First-principles data

At the non-SCC DFTB (tight binding) level, SiO2 (Ima2) (+2% biaxial strain in the (001) plane) shows a volume of 17.5 Å³/atom. In the lab, unstrained SiO2 (P3221) shows a volume of 12.55 Å³/atom (diffraction). At the LDA level, AlB3N3P (Pmm2) (remark: doubtful: it includes the strain energy of another functional's geometry) shows a formation energy from the elements of -0.72 eV atom⁻¹. According to PET-OMat-S (machine-learned potential), KCaCO3F (P-6m2) (-3.6% biaxial strain in the (0001) plane, other dimensions held) has an E_strained − E_unstrained of 17.45 meV per atom and an avg. in-plane stress (+ = tension) of -5.794 GPa. At the SCAN level, rock-salt SrSe (Fm-3m) (at 4 GPa) shows a computed electronic band gap of 2.47 eV. As measured, SrSe (NaCl structure, Fm-3m) at ambient pressure has a band gap of 3.81 eV (2 K, indirect, X-Gamma). According to MS2, FeB (Pnma) has a net spin moment of 0.58 Bohr magnetons per atom. Experimentally, FeB (Pnma) has a saturation moment per atom of 0.56 μB (FeB type, bulk magnetic measurements). At the mBJ level, lead tantalum oxide (Pb3Ta2O8) (C2) shows a hole conductivity effective mass (directional harmonic mean) of 1.570 m₀. According to PBEsol, ordered NaCl0.8Br0.2 (R-3m) (+2.4% biaxial strain in the (11-20) plane, other dimensions held) has an average nearest-neighbor distance of 2.862 Å, a shortest Br nearest-neighbour distance of 2.959 Å and a largest Br–ligand distance in the first coordination shell of 2.982 Å. According to BLYP, ordered NiGe0.125Si0.875 (Cm) (+0.8% biaxial strain in the (001) plane) has a computed electronic band gap of 0.00 eV. According to MACE-MPA-0 (machine-learned potential), ordered ScTa0.5Nb0.5O4 (P2) has a volume of 12.0 Å³/atom. According to PBEsol, lithium vanadium sulfide (LiVS3) (R3c) has a conduction-band effective mass of 1.22 m₀. At the PBEsol level, CuAu-ordered Ga2PAs (P-4m2) (remark: doubtful) shows an ε(0) of 14.0. At the mBJ level, ordered Hf0.25Zr0.5Ti0.25O2 (Cmmm) (-3% biaxial strain in the (001) plane) shows a computed minimum vertical band gap of 3.642 eV. At the PBEsol level, Cs2CuInBr6 (Fm-3m) (at 1.5 GPa) shows a length of lattice vector a of 10.52 Å, a volumetric mass density of 5.269 g/cm^3, an average nearest-neighbor distance of 2.807 Å and an average Cu-site bond length (6 nearest neighbors) of 2.561 Å. According to PBE, In2AlAs3 (P3m1) (on the lattice of In2AlSb3) has an average nearest-neighbor distance of 2.764 Å and an average As-site bond length (4 nearest neighbors) of 2.816 Å. According to PET-OMAD-S (machine-learned potential), SnV4Ge5 (I-4) has a volume of 17.6 Å³/atom. At the PBEsol level, ordered In0.2Ga0.8P (R3m) (at 0.5 GPa) shows a computed minimum vertical band gap of 1.117 eV.